[GGA-PBEsol] Ta2V3 [Fmmm, no. 69], at 4 GPa: volume = 15 Å³/atom
[r²SCAN] MnCo5Pd2 [I4/mmm, no. 139]: energy of formation = 0.0 eV/atom
[r²SCAN] Ir2Pd3 [C2/m, no. 12]: density of states within about 0.4 eV of the Fermi level = 1.206 states/eV per atom
[HISS] Na2Pd3 [Immm, no. 71]: volume = 21 Å³/atom
[GGA-PBEsol] GeSn2SiO8 [Cmm2]: mean electron mass = 0.23 m_e
[DFT-LDA] CaRh2C2 [Fddd, no. 70] (remark: doubtful: it includes the strain energy of another functional's geometry): energy of formation = 0.0 eV/atom
[HSE] RbFeF6 [R-3m, no. 166]: largest spin moment on one atom = 2.620 μB
[GGA-PBEsol] Cs2LiInCl6 [P-3m1, no. 164], +0.75% uniaxial strain along [1-100] (remark: without LO-TO splitting): top optical phonon = 341 cm-1; vs lab value: unstrained Cs2LiInCl6 (R-3m): highest zone-centre phonon = 321 cm⁻¹ (powder, Raman)
[GGA-PBEsol] Mo3C2P [R32, no. 155]: bulk modulus = 306 GPa
[r²SCAN] MnOsAl [P4/nmm, no. 129], -2% uniaxial strain along [100]: density of states within about 0.2 eV of the Fermi level = 0.786 states/eV per atom, energy relative to the unstrained cell = 4.606 meV/atom, uniaxial stress, positive in tension = -6.300 GPa
[HSE] TiRu2IrAl2 [Cmmm, no. 65]: bulk modulus = 243 GPa
[Stillinger-Weber (force field)] Cd4ZnS4Se [R3m, no. 160], +3.6% biaxial strain in the (0001) plane: volume = 26 Å³/atom
[WC] MgHfPtZn [F-43m, no. 216], at 15 GPa: density of states within about 0.2 eV of the Fermi level = 0.399 states/eV per atom, mean Fermi velocity = 4.137 10⁵ m/s
[r²SCAN] MgCd2STe2 [Cm]: shear modulus (Hill average) = 15.24 GPa, Young's modulus (Hill average) = 41.08 GPa, Poisson's ratio (Hill average) = 0.348, longitudinal speed of sound in a polycrystal = 3.693 km/s, transverse speed of sound in a polycrystal = 1.783 km/s
[r2SCANh+SOC] CsRbCaCl4 [I4mm], +2.4% biaxial strain in the (001) plane: computed smallest direct gap = 6.337 eV
[vdW-DF3-opt1] Na2CdGeSe3S [Cm, no. 8]: volume = 23 Å³/atom